crystal  symmetry  system  theory  result  measured
NbTe2  P6_3/mmc  -  LDA  atomic volume 24.7 Å3/atom  NbTe2 (C2/m): volume = 26.20 Å³/atom (diffraction)
PtPdNi2Ge4  Pm  +2.4% biaxial strain in the (001) plane  MACE-MPA-0 (machine-learned potential)  atomic volume 15.5 Å3/atom  -
MgHgS2  R3m  -  PET-MAD-S 1.6 (machine-learned potential)  atomic volume 24.4 Å3/atom  -
SnCl4  P2/c  -  PBE+D3(BJ)  conduction-band effective mass 0.74 m0  -